Calculated properties

K$_3$RhO$_3$ (space group P$\bar{1}$)
functional: DFT-r2SCAN
maximum atomic magnetic moment μ$_{max}$: 0.98 Bohr magnetons
volume magnetization μ$_{0M}$: 0.00 T
lowest energy among non-FM spin configurations, referenced to FM: -4.8 meV per magnetic atom

Ag$_2$Cu$_7$O$_8$ (space group P2/m)
functional: DFT-r2SCAN
maximum atomic magnetic moment μ$_{max}$: 0.51 Bohr magnetons
volume magnetization μ$_{0M}$: 0.00 T
abs(P(E$_F$)): 0.0 %

Cr$_2$AsP$_3$ (space group Pm)
functional: r²SCAN+rVV10
maximum atomic magnetic moment μ$_{max}$: 2.25 Bohr magnetons
volume magnetization μ$_{0M}$: 0.00 T
lowest energy among non-FM spin configurations, referenced to FM: -142 meV per magnetic atom

Suzuki-type Li$_6$VCl$_8$
functional: r²SCAN+U
maximum atomic magnetic moment μ$_{max}$: 2.49 Bohr magnetons
volume magnetization μ$_{0M}$: 0.00 T
lowest energy among non-FM spin configurations, referenced to FM: -1 meV per magnetic atom

RbKTc2Cl6 (space group Fm-3m)
functional: DFT-r2SCAN
maximum atomic magnetic moment μ$_{max}$: 3.56 Bohr magnetons
volume magnetization μ$_{0M}$: 0.00 T
lowest energy among non-FM spin configurations, referenced to FM: -309 meV per magnetic atom

MnGa$_4$ (space group Im$\bar{3}$m)
functional: DFT-r2SCAN
maximum atomic magnetic moment μ$_{max}$: 1.90 Bohr magnetons
volume magnetization μ$_{0M}$: 0.00 T
abs(P(E$_F$)): 0.0 %
lowest energy among non-FM spin configurations, referenced to FM: -148 meV per magnetic atom
measured: ordered moment = 0.8 μB (cubic PtHg4 type, for Mn, 1.5 K, neutron powder diffraction)

CoZr$_4$N$_4$ (space group P3m1)
functional: DFT-r2SCAN
remark: the magnetic order is undecided
maximum atomic magnetic moment μ$_{max}$: 1.85 Bohr magnetons
volume magnetization μ$_{0M}$: 0.21 T
abs(P(E$_F$)): 0.0 %
lowest energy among non-FM spin configurations, referenced to FM: 3 meV per magnetic atom

Ce$_3$AcTe$_2$F$_8$ (space group P3m1)
functional: r²SCAN+U
remark: the magnetic order is undecided
maximum atomic magnetic moment μ$_{max}$: 0.95 Bohr magnetons
volume magnetization μ$_{0M}$: 0.14 T
lowest energy among non-FM spin configurations, referenced to FM: 0.0 meV per magnetic atom

Fe2CrCl6 (space group Pnnm)
functional: r²SCAN+U
maximum atomic magnetic moment μ$_{max}$: 3.58 Bohr magnetons
volume magnetization μ$_{0M}$: 0.00 T
lowest energy among non-FM spin configurations, referenced to FM: -31 meV per magnetic atom

HgMn$_2$O$_4$ (space group I4$_1$/a)
functional: r²SCAN+U
maximum atomic magnetic moment μ$_{max}$: 3.39 Bohr magnetons
volume magnetization μ$_{0M}$: 1.08 T
lowest energy among non-FM spin configurations, referenced to FM: 8.6 meV per magnetic atom

LiTi$_3$O$_5$ (space group Cm)
functional: DFT-r2SCAN
maximum atomic magnetic moment μ$_{max}$: 0.41 Bohr magnetons
volume magnetization μ$_{0M}$: 0.00 T
abs(P(E$_F$)): 0.0 %
lowest energy among non-FM spin configurations, referenced to FM: -7.1 meV per magnetic atom

Ag2MnGaTe4 (space group Pmn2_1)
functional: DFT-r2SCAN
maximum atomic magnetic moment μ$_{max}$: 4.40 Bohr magnetons
volume magnetization μ$_{0M}$: 0.00 T
abs(P(E$_F$)): 0.0 %
lowest energy among non-FM spin configurations, referenced to FM: -30 meV per magnetic atom

Pb$_3$Mn$_2$Ru$_2$O$_{12}$ (space group P$\bar{4}$m2)
functional: r²SCAN+rVV10
maximum atomic magnetic moment μ$_{max}$: 2.24 Bohr magnetons
volume magnetization μ$_{0M}$: 0.01 T
abs(P(E$_F$)): 23 %

Ac$_2$TcO$_4$ (space group I4/mmm)
functional: r²SCAN+rVV10
maximum atomic magnetic moment μ$_{max}$: 1.54 Bohr magnetons
volume magnetization μ$_{0M}$: 0.00 T

O3-NaVO$_2$
functional: r²SCAN+rVV10
maximum atomic magnetic moment μ$_{max}$: 1.44 Bohr magnetons
volume magnetization μ$_{0M}$: 0.00 T
lowest energy among non-FM spin configurations, referenced to FM: -35 meV per magnetic atom
measured: NaVO2 (C2/m): ordered moment = 0.98 μB (powder, for V)

Rb$_3$Co$_4$F$_{12}$ (space group P4/mmm)
functional: DFT-r2SCAN
maximum atomic magnetic moment μ$_{max}$: 2.83 Bohr magnetons
volume magnetization μ$_{0M}$: 0.00 T